Computed values

r2SCAN meta-GGA run on LiKSi₂O₅ (P2₁) finished: atomic volume = 13 A^3/atom; vs experiment: volume 12.99 Å³/atom (150 K, diffraction)
r2SCAN meta-GGA run on FeK₂RbO₄ (Fmm2) finished: density ρ = 3.28 g/cm3, energy above the lowest-energy combination of other phases = 18 meV/atom, cohesive energy = 3.89 eV/atom